Computed values

rhombohedral Ba$_2$BiTaO$_6$ by vdW-DF2 (remark: doubtful) → hole mass (harmonic mean over directions) 0.488 m_e
ScTe in P63/mmc, +2% uniaxial strain along [0001] by AM05 → volume 24.8 Å³/atom; vs expt.: unstrained ScTe (P63/mmc): volume 24.71 Å³/atom (293 K, diffraction)
NiTa$_2$P$_3$F$_3$ in Cm by DFT-LDA → energy of formation -1.30 eV/atom
ordered Mg$_{0.75}$Cd$_{0.25}$ in Pm$\bar{3}$m, +0.8% strain applied along the [001] axis by CHGNet 0.3.0 (machine-learned potential) → lowest optical phonon at the zone centre (negative if imaginary) 39.43 cm⁻¹